DFT results

## LaIr2SnSb(100) surface (P4/nmm), 6.6 Å film
r2SCAN+SOC results
electronic density of states near the Fermi level (within about 0.2 eV): 0.727 states/eV per atom

## Au4Sn2Bi3 (C2/m)
r2SCAN+D3(BJ) results
electronic density of states near the Fermi level (within about 0.2 eV): 0.463 states/eV per atom

## AcHO2(100) surface (P21/m), 4.3 Å film
r2SCAN+D3(BJ)-ATM results
calculated bandgap: 3.55 eV

## B1 cadmium oxide(001) surface, 7.1 Å film
PBEsol+SOC results
calculated bandgap: 0.00 eV
lab value: bulk CdO (rock-salt, Fm-3m): band gap = 0.8 eV (298 K, indirect)

## PbSnSSe (Cm)
DFT-HSE06 results
calculated min. direct gap: 0.460 eV

## YCu6O8 (Fm-3m), neutral O vacancy (V(O)), 60-atom cell
DFT-r2SCAN results
electronic density of states near the Fermi level (within about 0.4 eV): 0.438 states/eV per atom

## barium magnesium fluoride, (010)-oriented film, about 7 Å thick, with H for the outermost F
HISS results
calculated bandgap: 5.00 eV

## Ba5In4S7Te4 (Imm2)
TM results
calculated max. energy gap near E_F: 1.506 eV
calculated occupied-unoccupied gap: 1.506 eV
lab value: band gap = 2.13 eV (optical absorption edge)

## Ba4Sr3MgSi4 (Pm)
LAK results
remark: doubtful: it includes the strain energy of another functional's geometry
formation energy: -0.36 eV per atom

## TaNb2Ru5 (Pbam), Ti substituting for Ta, 1 in 4
DFT-r2SCAN results
cell length a: 5.404 Å
cell length b: 10.46 Å
lattice parameter c: 4.285 Å
mean dopant-site bond length (CN = 8): 2.596 Å
relative change in volume per atom: -0.673 %

## RhAuIn4(101) surface (P4/mmm), 3.7 Å film
r2SCAN+SOC results
vacuum work function: 4.04 eV

## Cd2Zn3Se2Te3(010) surface (Cm), 6.4 Å film
PBEsol+D3 results
valence band maximum below the vacuum level: 5.35 eV

## HfSn2S3Se3 (P3m1), Sb-on-S substitution (Sb(S)) (site 2 of 3), 1 in 12
r2SCAN+rVV10 results
remark: doubtful: the moment doesn't fit the electron count, so bands are partly filled on this k-mesh
calculated max. energy gap near E_F: 0.258 eV
calculated occupied-unoccupied gap: 0.000 eV

## ScNiAl4 (P21/m), Hg-on-Al substitution (Hg(Al)) (4-fold site), 1 in 16
DFT-HSE06 results
electronic density of states near the Fermi level (within about 0.4 eV): 0.263 states/eV per atom

## YScIn2N4 (C2/m)
PET-OMAD-S (machine-learned potential) results
formation energy: -0.89 eV per atom

## TiTa2W5 (I4/mmm), Sc-on-Ti substitution (Sc(Ti)), 1 in 4
BEEF-vdW results
electronic density of states near the Fermi level (within about 0.4 eV): 0.917 states/eV per atom

## Ge3Si3C2 (Pmm2)
MACE-MPA-0 (machine-learned potential) results
remark: doubtful: it relaxed to a cell whose proportions differ from the given one's by over 8%
average volume per atom: 15.8 Å3/atom

## MgZrNb2O8 (P2), V substituting for Zr, 1 in 4
DFT-PBEsol results
substitutional energy: 3.79 eV

## full-Heusler MnCo2Al, Cu-on-Co substitution (Cu(Co)), 12.5% Cu
DFT-r2SCAN results
electronic density of states near the Fermi level (within about 0.4 eV): 0.525 states/eV per atom
spin polarization near the Fermi level: 23.00 %
total spin magnetic moment of the cell: 18.25 Bohr magnetons
largest single-site spin moment (m_max): 3.108 Bohr magnetons

## Tl2Cu2HfSe4(010) surface (C2/m), 3.8 Å film
DFT-PBEsol results
specific surface energy: 0.32 J/m2

## AgCu3 (P4/mmm), (110) surface, 11.4 Å film
DFT (LDA) results
remark: doubtful
electronic density of states near the Fermi level (within about 0.2 eV): 0.357 states/eV per atom

## La4SOSe4 (Amm2)
SevenNet-l3i5+D3(BJ) (machine-learned potential) results
remark: doubtful: the cell and its end members may not have kept one structure
energy of mixing ΔE_mix (reference states: La2SSe2 and La2OSe2, both in space group Cmcm): -19.12 meV per atom

## cesium uranate(100) surface (I4/mmm), 4.4 Å film
r2SCAN+D3(BJ)-ATM results
calculated min. direct gap: 2.138 eV

## Ti3Ru2 (P4/mmm), (101) surface, 6.0 Å film
r2SCAN+rVV10 results
specific surface energy: 3.04 J/m2